Formula; Space group; Case; Theory; Computed VBM–CBM gap [eV]; measured
MoW2TaN4; P3m1, trigonal; -; PW91; 0.00; -
rhombohedral graphite (C); R-3m; started as C2/m; DFT (PBE); 0.00; C (phase not stated): band gap = 5.5 eV (293 K, insulating carbon)
HfO2; Pca21; +1.5% shear strain between [100] and [010]; PBE0@PBE; 7.00; unstrained HfO2 (phase not stated): band gap = 5.9 eV
wurtzite BeSe; P6_3mc, hexagonal; -; GW (G0W0 from PBE); 4.44; BeSe (F-43m): band gap = 4.2 eV
ordered W0.25Mo0.75Te2; P-6m2, hexagonal; +1% strain applied along the [0001] axis; HSE06@PBE; 1.12; -
BN; P-6m2, hexagonal; -; HSE06 hybrid DFT; 5.70; optical gap = 6.04 eV (deep-UV cryogenic micro-photoluminescence of the exciton)
PtPdSTe; Pmm2, orthorhombic; -; DFT-LDA; 0.00; -
MnB2VO6; R-3, rhombohedral; -; LAK; 0.00; -
ordered Cd0.5Zn0.5SnO3; R3, rhombohedral; -; HSE06@PBE; 2.94; -
TaScO4; Cmmm, orthorhombic; -; PBE0; 4.81; -
TiNbMo4; P2/m; at 3 GPa; DFT (PBEsol); 0.00; -
KBe2BO3H2; R32; -; HSE06@PBE; 5.99; -
Pt2NI; P-4m2, tetragonal; -; RPBE; 0.00; -
ordered Sc0.5Al0.5N; R3m, rhombohedral; +1.5% (10-10) biaxial strain; GW (G0W0 from PBE); 4.03; -
PbHgMn4; P-6m2, hexagonal; +2.4% (10-10) biaxial strain; DFT (PBEsol); 0.00; -
SnVO4; Pnc2, orthorhombic; -; DFT (PBE); 0.00; -